CuAu-ordered In0.5Ga0.5Sb (space group P-4m2, no. 115) was studied in LDA, where its volume equals 30.7 Å3/atom.

Mg5ZnO6 (magnesium zinc oxide) (space group Cmmm, no. 65) (under 5 GPa pressure) was studied in rigid-ion Morse (force field), where its volume equals 9.2 Å3/atom.

Within PBEsol, TaVSe5 (tantalum vanadium selenide) (space group I4mm, no. 107) is found to have a volume of 36.2 Å3/atom.

Within PET-MAD-S 1.6 (machine-learned potential), Ti3Al5 intermetallic (space group Pmmm, no. 47) ((010) biaxial strain, ε = +2%) is found to have a volume of 16.2 Å3/atom.

Within PBEsol, Cd2Zn3S5 (space group R3m) (-3% biaxial strain in the (11-20) plane) is found to have a volume of 20.8 Å3/atom.

Within MACE-MPA-0 (machine-learned potential), AgLiClBr (space group P4/mmm, no. 123) ((100) biaxial strain, ε = +1.2%) is found to have a volume of 22.5 Å3/atom.

Within rigid-ion Morse (force field), ordered Sn0.25Ge0.75O2 (space group Immm, no. 71) (uniaxial strain ∥ [010]: +0.8%) is found to have a volume of 10.1 Å3/atom.

Within PBEsol, Ba3Hf3Al2 intermetallic (space group P-4m2, no. 115) (under 3 GPa pressure) is found to have a volume of 25.9 Å3/atom.

Within r2SCAN, Ca5Ga2As6 (calcium gallium arsenide) (space group Pbam, no. 55) (under 0.5 GPa pressure) is found to have a volume of 23.8 Å3/atom. When Ca5Ga2As6 (Pbam) at ambient pressure is measured, the volume is 23.90 Å³/atom (diffraction).

Within PBE, ordered Hf0.4Zr0.6O2 (space group I4/mmm, no. 139) ((001) biaxial strain, ε = -1.5%) is found to have a volume of 10.8 Å3/atom.

NiNa5SO2 (space group P4/mmm, no. 123) ((100) biaxial strain, ε = -2%) was studied in PBEsol, where its volume equals 17.9 Å3/atom. As measured, unstrained NiNa5SO2 (P4/mmm) has a volume of 18.99 Å³/atom (diffraction).

InAlO3 (indium aluminum oxide) (space group R3m, no. 160) was studied in PBE, where its volume equals 10.8 Å3/atom.

TaW3C2 (space group P63/mmc) (-0.75% biaxial strain in the (10-10) plane) was studied in PBEsol, where its volume equals 12.6 Å3/atom.

HfZrNbN3 (hafnium zirconium niobium nitride) (space group Imm2, no. 44) ((001) biaxial strain, ε = +1.6%) was studied in PBE, where its volume equals 11.7 Å3/atom.

Within MACE-MPA-0 (machine-learned potential), AlGa3N2P2 (space group Cmm2, no. 35) ((001) biaxial strain, ε = +3.6%) is found to have a volume of 16.2 Å3/atom.

Within PBE+D3(BJ), Zr4SSe6Te (space group Pm, no. 6) is found to have a volume of 24.7 Å3/atom.

Within PBEsol, ordered W0.25Mo0.75 (space group C2/m, no. 12) ((010) biaxial strain, ε = -1%) is found to have a volume of 15.3 Å3/atom.

InCu3O2 (indium copper oxide) (space group Cmce, no. 64) was studied in LDA, where its volume equals 15.1 Å3/atom.

Within SevenNet-0 (machine-learned potential), TaSbO5 (space group I4mm) (at 9 GPa) is found to have a volume of 17.3 Å3/atom.

Within PBE, HoNdMn7Co10 intermetallic (space group R3m, no. 160) is found to have a volume of 13.0 Å3/atom.

Within PBEsol, Sn2SiGeO8 (space group Pmmm, no. 47) ((001) biaxial strain, ε = +1%) is found to have a volume of 10.7 Å3/atom.

Cd2HfSnO6 (space group R3) was studied in r2SCAN, where its volume equals 12.6 Å3/atom.

Within PET-OMAD-S (machine-learned potential), Mg3Al2N4 (magnesium aluminum nitride) (space group C2/c, no. 15) (uniaxial strain ∥ [100]: -1.2%) is found to have a volume of 10.8 Å3/atom.

RuNiSi2 (ruthenium nickel silicide) (space group P4/mmm, no. 123) was studied in r2SCAN, where its volume equals 11.7 Å3/atom.

Al4P2AsSb (space group Cm, no. 8) was studied in PBE+D3, where its volume equals 23.6 Å3/atom.

Within GFN1-xTB (tight binding), RuCo2NiSi8 (ruthenium cobalt nickel silicide) (space group Cm, no. 8) is found to have a volume of 14.7 Å3/atom.

RuO4 (space group C2/c) (at 6 GPa) was studied in PET-OMat-S+D3(BJ) (machine-learned potential), where its volume equals 12.7 Å3/atom.

Within PBE+U, Gd2S2Se (space group Pnma, no. 62) is found to have a volume of 23.7 Å3/atom.

Within PBEsol, InGaPSb (space group P3m1) is found to have a volume of 27.0 Å3/atom.

Within PBEsol, BNO4 (space group I-4, no. 82) is found to have a volume of 8.1 Å3/atom.

MgZnAl4Se8 (magnesium zinc aluminum selenide) (space group F-43m, no. 216) was studied in MACE-MPA-0 (machine-learned potential), where its volume equals 22.1 Å3/atom.

ordered W0.5Mo0.5O3 (space group P21, no. 4) (uniaxial strain ∥ [100]: +1%) was studied in SevenNet-l3i5 (machine-learned potential), where its volume equals 14.5 Å3/atom.